First-principles data

| Compound | Symmetry | Case | Method | Remark | Result | expt. |
|---|---|---|---|---|---|---|
| tetragonal Ba7 Bi2 Ga1 O2 | I4/mmm | - | r2SCAN | - | lattice constant a 5.349 Å; lattice constant c 29.51 Å; density 5.825 g/cm³; mean distance to the nearest neighbour 2.995 Å | - |
| monoclinic C10H2I2O2S2 | P2_1/c | pressurized to 4.5 GPa | r²SCAN+D4 | - | hole mass (harmonic mean over directions) 1.487 m_e | - |
| trigonal Cd6 S7 Se1 Sn2 | P3m1 | - | SevenNet-0 (machine-learned potential) | - | energy of formation -0.5 eV/atom | - |
| rhombohedral Mo1 O6 W1 | R3m | - | MS2 | doubtful | hole mass (harmonic mean over directions) 1.702 m_e | - |
| orthorhombic Al1 As5 B4 | Imm2 | - | PBEsol | - | energy of formation 0.0 eV/atom | - |
| monoclinic As1 Mn1 S4 | C2/m | 120° spiral magnetic order | rev-vdW-DF2 | - | largest spin moment on one atom 2.310 μB; energy relative to the parallel start 42.93 meV per Mn atom | - |
| hexagonal Ir6 Mo1 Nb1 | P-6m2 | uniaxially strained by +1.6% along [1-100] | PET-MAD-S 1.6 (machine-learned potential) | - | energy relative to the unstrained cell 4.888 meV/atom; uniaxial stress, positive in tension 6.791 GPa | - |
| rhombohedral C1 F2 La2 | R-3m | - | r²SCAN+rVV10 | doubtful | hole mass (harmonic mean over directions) 1.972 m_e | - |
| orthorhombic O8 Ti3 W1 | Immm | - | MACE-MPA-0 (machine-learned potential) | - | lowest optical phonon at the zone centre (negative if imaginary) -96.67 cm⁻¹ | - |
| Pd2CuGa | P4/mmm | - | PBEsol | - | density of states within about 0.2 eV of the Fermi level 0.184 states/eV per atom; mean Fermi velocity 6.254 10⁵ m/s | - |
| tetragonal Fe7 Ir3 Ni3 Pd1 | P4mm | - | PET-OMat-S (machine-learned potential) | without LO-TO splitting | top optical phonon 289 cm-1 | - |
| tetragonal Ag1 Bi1 Na2 S4 | I-4 | - | r2SCAN | - | hole mass (harmonic mean over directions) 0.619 m_e | - |
| monoclinic Hf1 K2 Li2 S4 | C2/m | - | PET-OMat-S+D3(BJ) (machine-learned potential) | - | volume 21 Å³/atom | - |
| Ti3Zr3VBi2 | P-62m | - | PBEsol | - | density of states within about 0.2 eV of the Fermi level 0.974 states/eV per atom | - |
| Cu2ZnI4 | Fmm2 | - | r2SCAN | - | calculated band gap 2.1 eV | Cu2ZnI4 (I-42m): band gap = 3.1 eV (film, optical absorption) |
| rhombohedral Ca1 O8 Pd4 | R-3m | -3% (0001) biaxial strain | BEEF-vdW | - | energy relative to the unstrained cell 17.07 meV/atom; mean in-plane stress, positive in tension -6.315 GPa | - |
| orthorhombic P | Cmme | - | sX-LDA | - | calculated band gap 0.0 eV | P (bulk phosphorene (black phosphorus)): band gap = 0.3 eV (298 K, bulk) |
| LaCdPS | R-3m | +5.4% shear strain between [0001] and [1-100] | SOGGA | - | hole mass (harmonic mean over directions) 0.561 m_e; energy relative to the unstrained cell 6.979 meV/atom; shear stress 1.757 GPa | - |
| tetragonal Ge1 Re3 | I4/mmm | - | PBEsol | - | density of states within about 0.2 eV of the Fermi level 1.156 states/eV per atom; mean Fermi velocity 3.954 10⁵ m/s | - |
| tetragonal Ni2 Si2 Zr1 | I4/mmm | - | r²SCAN+SOC | - | calculated band gap 0.0 eV | - |
| orthorhombic S4 Sc5 Se1 | Immm | - | HSEsol | - | density of states within about 0.2 eV of the Fermi level 0.418 states/eV per atom | - |
| TaGeSe2 | P63/mmc | - | BEEF-vdW | - | calculated band gap 0.0 eV | - |
| MnPt2PdCo2 | P4mm | - | rVV10 | - | bulk modulus 152 GPa | - |
| tetragonal Al1 In1 Mn2 N1 | P4/mmm | lattice parameters set to Mn2FeInN values | SCAN | doubtful: it relaxed to a cell whose proportions differ from the given one's by over 8% | net moment 1.4 μB/atom | - |